{"formula": "Ir2PtNi", "sg": "I-4m2", "xc": "r²SCAN+rVV10", "E_f [eV/atom]": 0.02}
{"formula": "RuV5", "sg": "No. 65", "xc": "PBEsol", "bulk modulus [GPa]": 228}
{"formula": "fluorite-type SnO2", "sg": "Fm-3m", "xc": "PBEsol", "density of states N(E) averaged over approximately EF ± 0.4 eV [states/eV per atom]": 0.307}
{"formula": "Mg2SiGeO6", "sg": "C2/m", "case": "1 + 1 superlattice", "xc": "LDA", "remark": "doubtful: it includes the strain energy of another functional's geometry", "E_f [eV/atom]": -2.81}
{"formula": "1T-niobium(IV) selenide", "sg": "No. 164", "xc": "PBEsol+DMFT", "highest long-lived on-site d-electron moment in the paramagnetic (PM) phase [μB]": 0.171, "maximum equal-time d-shell moment [μB]": 1.707, "quasiparticle mass enhancement 1/Z": 1.122}
{"formula": "HgZnCdMgSe4", "sg": "No. 25", "case": "1/1 superlattice", "xc": "PET-OMAD-S (machine-learned potential)", "θD from the mean sound velocity [K]": 189.3}
{"formula": "HfTiS4", "sg": "P-3m1", "case": "2 + 2 superlattice", "xc": "r²SCAN+rVV10", "density of states N(E) averaged over approximately EF ± 0.4 eV [states/eV per atom]": 0.334}
{"formula": "ScRbSe2", "sg": "No. 160", "xc": "revTPSS", "remark": "doubtful: it includes the strain energy of another functional's geometry", "E_f [eV/atom]": -1.68}
{"formula": "ordered Ta0.5Nb0.5Ir3", "sg": "No. 164", "case": "2/2 superlattice", "xc": "HSE06", "remark": "doubtful: it includes the strain energy of another functional's geometry", "E_f [eV/atom]": -0.83}
{"formula": "powellite (calcium molybdenum oxide)", "xc": "PBEsol", "remark": "doubtful", "mh* (harmonic average over directions) [m0]": 2.107}
{"formula": "BeMgCa2Sb2H2", "sg": "No. 156", "case": "2/2 superlattice", "xc": "HSE06", "volume [Å^3/atom]": 19.8}
{"formula": "zinc-blende CdSe", "sg": "F-43m", "xc": "PBEsol", "volume [Å^3/atom]": 28.2, "measured": "CdSe (P63mc): volume 28.05 Å³/atom (diffraction)"}